compound & symmetry & case & functional & computed widest gap near the Fermi level [eV] & computed gap between filled and empty levels [eV] & measured \\
\hline
SiO2 & C2 & Sb substituting for Si (site 3 of 3), 1 in 8 & PBE+D3(BJ) & 2.895 & 0.626 & undoped SiO2 (quartz, P3121): band gap 9.0 eV (approximate) \\
HfGeO4 & Cmmm & neutral Hf vacancy, 24-atom cell & LDA & 1.910 & 0.000 & - \\
Al2GaP3 & P3m1 & substitutional Zn impurity at the Ga site, 1 of 4 replaced & r2SCAN & 1.702 & 0.000 & - \\
ordered W0.5Mo0.5SeTe & P-6m2 & neutral Te monovacancy, 24-site supercell & HSE06@PBE & 0.714 & 0.714 & - \\
ordered W0.5Mo0.5S2 & P-6m2 & - & r2SCAN & 0.920 & 0.920 & W0.5Mo0.5S2 (alloy, P63/mmc): band gap 1.4 eV (photoluminescence at ambient conditions) \\
Al5GaN6 & Cm & neutral O interstitial defect, 36-site supercell & PBEsol & 3.184 & 3.184 & - \\
BiAgPCl & - & two-dimensional structure, +1% in-plane biaxial strain & LAK & 0.394 & 0.394 & - \\
ordered Mg0.5Cd0.5I2 & - & two-dimensional structure & PBEsol & 2.311 & 2.311 & - \\
half-Heusler lithium zinc nitride & - & neutral N monovacancy, 48-site supercell & PBE+D3 & 1.331 & 0.000 & undoped LiZnN (F-43m): band gap 1.91 eV (at an unstated temperature) \\
CdK4P2 & R-3m & - & PBE0 & 2.188 & 2.188 & - \\
YLuCl6 & - & Te substituting for Cl in a sheet, 1 in 24 & r2SCAN & 2.579 & 1.227 & - \\
ordered In1.5Al0.5O3 & R3 & - & r2SCAN & 2.409 & 2.409 & - \\
ordered In0.5Ga0.5N & Cm & substitutional P impurity at the N site (site 6 of 6), 1 of 18 replaced & HSE06@PBE & 1.034 & 1.034 & In0.5Ga0.5N (alloy, wurtzite, P63mc): band gap 1.75 eV (film, 295 K, optical absorption) \\
alpha-lithium nitride & - & substitutional Pb impurity at the Li site (6-fold site), 1 of 24 replaced & LDA & 0.712 & 0.000 & undoped Li3N (P6/mmm): band gap 2.2 eV (300 K) \\
rutile GeO2 & P42/mnm & neutral Ge vacancy, 48-atom cell & PBE & 1.802 & 0.000 & undoped GeO2 (rutile, P42/mnm): band gap 4.68 eV \\
Bi2Mg2Ba & P-3m1 & - & PBEsol & 0.576 & 0.576 & - \\
BaTiO3 (barium titanate) & Pmm2 & substitutional F impurity at the O site (site 2 of 3), +0.8% (100) epitaxial strain, dopant fraction 1/24 & LDA+U & 2.299 & 0.000 & BaTiO3 (perovskite): band gap 3.2 eV (approximate, undoped) \\
Al2GaScO6 & R3 & neutral Al-on-Sc antisite defect, 40-site supercell & GLLB-SC & 6.901 & 6.901 & - \\
β-TaNO & - & substitutional C impurity at the N site, 1 of 8 replaced & PBEsol & 1.128 & 0.000 & undoped TaNO (P21/c): band gap 2.4 eV (powder, diffuse reflectance) \\
K2ZrO3 & Pnma & Rb substituting for K, 1 in 8 & HSE06@PBE & 5.306 & 5.306 & - \\
Mg3Zn2O5 & R-3m & neutral Zn-on-Mg antisite (site 1 of 2), 40-atom cell & HSE06+D4 & 4.053 & 4.053 & - \\
ordered Si0.25Ge0.75O2 & C2 & neutral O monovacancy (site 4 of 4), 24-site supercell & PBEsol & 3.913 & 3.913 & - \\
Ca2GeO4 (calcium orthogermanate) & P21/c & neutral O monovacancy (site 4 of 4), 28-site supercell & HSE06 & 4.228 & 4.228 & - \\
MnSbSe2I & C2/m & - & LDA & 0.441 & 0.441 & - \\